r²SCAN gives CuTiO<sub>3</sub> (#2) a K<sub>0</sub> of 129 GPa. r²SCAN gives YZrFe<sub>4</sub>Si<sub>4</sub> (#123) a bare conduction-electron plasma energy E<sub>p</sub> of 3.58 eV, a lowest bare plasma energy over all polarisations of 3.52 eV, a lowest plasmon energy of 17.95 eV, a localized surface plasmon resonance quality factor −ε<sub>1</sub>/ε<sub>2</sub> at 633 nm of 0.00, a solar-weighted absorptance of an optically thick sample of 46 % and a visible light transmittance of a 10 nm film of 30 %. r2SCAN shifted to the HSE06 gap predicts that β-ZnP2 (P21/c) has a refractive index n for 589 nm light polarised at 7° to the c axis of 3.08, an index of refraction along b at a wavelength of 589 nm of 3.17 and a 589 nm index of refraction with vibration direction approximately normal to (100) of 3.23. Experimentally, ZnP2 (P41212) has a refractive index of 3.28 (single crystal, at 632.8 nm, in the basal plane, 293 K). r²SCAN predicts that Ta<sub>3</sub>Mo<sub>2</sub>B<sub>6</sub> (#65) has a K<sub>0</sub> of 314 GPa.